Simulation summary

At the PBEsol level, Li2CdSiO4 (space group C2/m, #12) shows a minimum first-shell coordination distance d_min of Si of 1.764 Å and a longest Si–X distance (X = first-shell neighbor) of 1.886 Å.

According to rVV10, HfMoSe2Te2 (space group P3m1, #156) has an atomic volume of 26.0 A^3/atom.

According to PBEsol, B2 ErZn (remark: not the ground state) has an atomic volume of 21.6 A^3/atom.

At the EAM (force field) level, B2 TiFe (+3.6% biaxial strain in the (001) plane, other dimensions held) shows an elastic strain energy of 30.92 meV atom⁻¹ and an average in-plane normal stress (+ tensile, − compressive) of 9.088 GPa.

According to LDA, As4SeO (space group Pc, #7) (at 4 GPa) has an atomic volume of 17.6 A^3/atom.

At the r²SCAN level, Zr2TaNbSi4 (space group P2/m, #10) (+1% biaxial strain in the (100) plane) shows a longest Si–X distance (X = first-shell neighbor) of 2.691 Å and a lattice strain Δd/d_0 of the (100) planes of -1.324 %.

According to PBEsol, Heusler LiAg2In (space group Fm-3m) has a bulk modulus B_0 of 76 GPa.

At the PBEsol+SOC level, bcc W shows an atomic volume of 15.7 A^3/atom. In experiments on it, the volume is 15.85 Å³/atom (298 K, diffraction).

According to r²SCAN, cubic perovskite YAlO3 has an a of 3.681 Å, a density ρ of 5.456 g/cm3 and an average nearest-neighbor distance ⟨d_NN⟩ of 1.993 Å. In experiments on YAlO3 (perovskite, Pnma), the density is 5.35 g/cm³ (from unit-cell volume).

According to r2SCAN+rVV10, Ta2Nb3CN4 (space group Cm) has a calculated band gap of 0.00 eV.

According to r²SCAN, WVN2 (space group Pmm2, #25) has an atomic volume of 9.4 A^3/atom.

According to GFN1-xTB (tight binding), GeSi5 (space group C2/m) (-4.5% uniaxial strain along [010]) has an atomic volume of 21.9 A^3/atom.

At the PBE level, CSi3 (space group P-4m2) (+2.25% shear strain between [100] and [001]) shows a calculated band gap of 0.00 eV.

At the HSE06@PBE level, cubic PbZrO3 (at 12 GPa) shows a calculated band gap of 3.49 eV.

According to PET-MAD-S 1.6 (machine-learned potential), Ga2Al2P3As (space group Pm) (+1.2% uniaxial strain along [100]) has an elastic strain energy of 1.132 meV atom⁻¹ and a σ (uniaxial, tension positive) of 1.437 GPa.

At the PBEsol level, Ir3Pb (space group Pm-3m, #221) shows a lowest zone-centre optic mode frequency (negative when imaginary) of 70.34 cm-1.

According to r²SCAN, a two-dimensional structure of TiZrNTe2 (+1.5% biaxial strain in its plane) has a D(E) averaged from about 0.2 eV below to about 0.2 eV above E_F of 0.376 states/eV per atom.

At the PBE+U level, Li3TlV2O6 (space group Pc, #7) shows a heat of formation of -2.20 eV per atom.

According to LDA, CdS (space group P63mc, #186) has a calculated band gap of 0.90 eV. When CdS (wurtzite, zincblende) is measured, the band gap is 2.42 eV (300 K, direct).

At the PBE level, Sc5InN6 (space group C2/m) shows an atomic volume of 11.8 A^3/atom.

At the RPBE level, wurtzite InAs (space group P63mc, #186) (remark: doubtful) shows an elastic tensor component C44 of 19.93 GPa, a VRH Poisson's ratio of 0.275, a Vickers hardness (empirical model) of 3.572 GPa, a longitudinal sound speed in the polycrystalline material of 3.831 km/s, an isotropic aggregate V_S of 2.135 km/s and a Debye temperature (elastic) of 226.9 K. When InAs (F-43m) is measured, the Poisson's ratio is 0.282 (isotropic average of measured elastic constants), the longitudinal speed of sound is 4.28 km/s and the transverse speed of sound is 2.35 km/s. When InAs (sphalerite, F-43m) is measured, the microindentation hardness is 330 kgf/mm². When InAs (zinc blende, F-43m) is measured, the Debye temperature is 247 K.

At the PBE+D3(BJ) level, CdI2-type PtSe2 (-3% uniaxial strain along [1-100]) shows an avg. transverse strain ε_T of 1.274 %.

According to HSE06, BaCaRe2H18 (space group P-3m1, #164) (+1.2% uniaxial strain along [0001]) has a calculated direct band gap of 4.684 eV.

At the PBEsol level, Pd3Bi2O2 (space group R-3m, #166) shows a D(E) averaged from about 0.2 eV below to about 0.2 eV above E_F of 0.558 states/eV per atom.